compound, symmetry, case, functional, remark, theoretical energy gap [eV], expt.
ordered Sb2Se1.5Te1.5, P2/m, -, HSEsol, "doubtful: the step to a band edge, which was taken from another method's bands, may not hold here", 0.0, Sb2Se1.5Te1.5 (alloy): optical gap 0.09 eV (optical properties)
ClLiPY, R3m, (0001)-plane biaxial strain: +1.5%, PBE+D3(BJ), -, 2.0, -
RbAu3PI, P3m1, +1.5% shear strain between [11-20] and [0001], HSE06, -, 0.7, -
ordered In0.8Ga0.2N, Imm2, -, LDA, -, 0.0, "In0.8Ga0.2N (alloy, P63mc): band gap 0.98 eV (film, 10 K, photoluminescence)"
SrZn2N2, P2/m, "+1.6% uniaxial strain along [100], other dimensions held", r²SCAN, -, 0.0, unstrained SrZn2N2 (P-3m1): band gap 1.6 eV (powder)
AlAs3GaIn, Imm2, -, PBEsol, -, 0.4, -
ordered InP0.5As0.5, P-4m2, -, HSE06@PBE, -, 0.8, -
BrIMg, P3m1, under uniaxial strain of +0.8% in the [11-20] direction, HSE06@PBE, -, 4.2, -
ordered MoSe1.5Te0.5, P3m1, -, PBE, -, 0.6, "MoSe1.5Te0.5 (alloy, P63/mmc): optical gap 1.42 eV (1 layer, photoluminescence peak)"
AgInOTe, P3m1, at the lattice parameters of AgInOSe, PBE+D3(BJ), -, 0.0, -
Ba4MgZnAs4, I222, "-2.25% biaxial strain in the (001) plane, other dimensions held", HSE06@PBE, "doubtful: the step to a band edge, which was taken from another method's bands, may not hold here", 1.3, -
BiO6Sr2Ta, Pmm2, 2 GPa, r²SCAN, -, 2.0, -
ordered In0.25Sc0.75N, P-6m2, +1.5% shear deformation between [11-20] and [0001], HSE06+D3(BJ)-ATM, -, 2.2, -
CSi5, Imm2, at 2 GPa, PBE, -, 0.0, -
Pb4Mg4S7Se, Cm, -, HSE06@PBE, -, 1.9, -
Ge5SSe2Te2, P1, Cm order with 40% unlike pairs, r²SCAN, -, 0.2, -